Computed values

CaPdSb (Pnma) / r²SCAN+rVV10 / K0: 80 GPa
NbAs2 (C2/m) / DFT-r2SCAN / K0: 135 GPa
half-Heusler LiMgN / DFT-HSE06 / calculated Eg^dir: 3.65 eV; vs experiment: LiMgN (alloy, Fm-3m): band gap = 3.3 eV
Ti4GaC2 (R-3m) / DFT-r2SCAN / theoretical density: 5.03 g/cm³ / signed distance to the hull of all other phases (positive above): 68 meV atom⁻¹ / cohesive energy Ec: 6.03 eV/atom / Fermi-level density of states: 0.41 per eV per atom